At the PBE level, a neutral Cd-on-S antisite in CdZnS2 in P-4m2 (32-atom cell, from the pure elements) shows a formation energy of 3.95 eV.

At the PBE level, the (11-20) surface plane of Rb2PtC2 in P-3m1, trigonal (slab thickness = 5.5 Å) shows a valence band maximum below the vacuum level of 1.19 eV.

At the r²SCAN+D3(BJ) level, Ge2SnSiO8 in P1, triclinic (remark: doubtful: it includes the strain energy of another functional's geometry) shows an E_f of -2.01 eV per atom.

According to r2SCAN, Ge substituting for Ti in TiO2 in Fd-3m (1 in 8) has a unit-cell edge length a of 8.310 Å, an average distance from the dopant site to its 4 nearest neighbors of 1.738 Å and a volumetric strain based on volume per atom of -1.791 %.

At the PBEsol level, a neutral W-on-Hf antisite in HfWO5 in Pmma (28-atom cell) (remark: doubtful: the moment doesn't fit the electron count, so bands are partly filled on this k-mesh) shows a net spin magnetisation per cell of 0.889 Bohr magnetons and a maximum spin magnetic moment on a single atom of 0.240 Bohr magnetons.

At the PBEsol level, Mg2CdZnO4 in Pm, monoclinic (remark: doubtful) shows an ε(0) of 8.1.

At the LDA level, TiPtSi2 in Pmn21, orthorhombic shows a N(E) within ~0.4 eV of EF of 0.432 states/eV per atom.

At the PBEsol level, a Si-for-Al substitution (Si(Al)) in Cu2InAlO4 in P-6m2, hexagonal (16.7% Si substitution) shows a unit-cell edge length a of 3.060 Å, a c of 23.22 Å, an average distance from the dopant site to its 6 nearest neighbors of 1.893 Å and a volumetric strain based on volume per atom of 0.097 %.

When bulk Ga2PAs (alloy, F-43m) is measured, the band gap is 2.0 eV (300 K). At the PBE0@PBE level, the (11-20) surface of CuPt-ordered Ga2PAs in R3m (7.8 Å film) shows a computed band gap Eg of 2.38 eV.

According to r²SCAN+SOC, Pt4GeSi in C2/m, monoclinic (remark: doubtful: it includes the strain energy of another functional's geometry) has an E_f of -0.55 eV per atom.

According to r²SCAN+rVV10, a neutral Te vacancy (V(Te)) (site 3 of 3) in Mo2SeTe3 in P3m1, trigonal (supercell size: 24 atoms) has an avg. 1NN radial relaxation around the defect (+ outward, − inward) of -0.040 Å and a maximum atomic displacement in the host lattice of 0.058 Å.

At the PBEsol level, a 2D slab of CrCo3S4Br4 (remark: doubtful) shows an E_vac − EF of 5.77 eV.

At the PBE level, the (0 1 0) surface plane of TiIrSi2 in P21/m, monoclinic (slab thickness = 4.0 Å) shows a N(E) within ~0.2 eV of EF of 0.539 states/eV per atom.

At the PBEsol level, a neutral Se-on-S antisite (Se(S)) in a sheet of TaNbS2Se2 (36-atom supercell, referenced to the pure elements) shows a formation energy of 0.40 eV.

In experiments on Ru (P63/mmc), the volume is 13.55 Å³/atom (diffraction). At the PBE level, Ru in Fm-3m, cubic shows a mean atomic volume of 13.8 A^3/atom.

At the PBEsol level, the (0 1 0) surface plane of TiNbGe2 in Cmmm, orthorhombic (slab thickness = 9.4 Å) shows a mean NN distance of 2.604 Å, a geometric slab thickness excluding atomic radii of 7.022 Å and a minimum nearest-neighbour distance of 2.586 Å.

At the r²SCAN+D3(BJ) level, a Zn-for-In substitution (Zn(In)) (next to 1 In and 3 Te) in In2Ga2STe3 in P3m1, trigonal (1 out of 8) shows a unit-cell edge length a of 4.072 Å, a c of 16.77 Å, an average distance from the dopant site to its 4 nearest neighbors of 2.624 Å and a volumetric strain based on volume per atom of -2.487 %.

According to PBEsol, Ge4Si3C3 in Cm has a unit-cell edge length a of 5.809 Å, a cell length b of 3.353 Å and a c of 15.21 Å.

According to LDA, a neutral S vacancy (V(S)) (4-fold site) in NiGa2S4 in C2/m, monoclinic (28-atom supercell, referenced to the pure elements) (remark: doubtful: it includes the strain energy of another functional's geometry) has a formation energy of 1.76 eV.

According to MACE-MPA-0 (machine-learned potential), a neutral N vacancy (site 2 of 2) in BN in P-6m2 (36-atom cell, B-rich) (remark: doubtful: it includes the strain energy of another functional's geometry) has a formation energy of 3.94 eV.

At the HSE06@PBE level, the (1 1 0) surface plane of GeSi3 in Pmn21, orthorhombic (10.4 Å film with H-terminated surfaces) shows a computed Eg (direct) of 2.201 eV.

At the PBE level, a neutral interstitial H atom (H(i)) in orthorhombic OsB2 (supercell size: 24 atoms) shows a N(E) within ~0.4 eV of EF of 0.238 states/eV per atom.

According to PBEsol, Hf2N2S in P63/mmc, hexagonal has a θD from elastic constants of 393.2 K.

In the lab, Co (Fm-3m) shows a volume of 11.13 Å³/atom (291 K, diffraction). At the CHGNet 0.3.0 (machine-learned potential) level, Co in Fm-3m, cubic shows a mean atomic volume of 10.8 A^3/atom.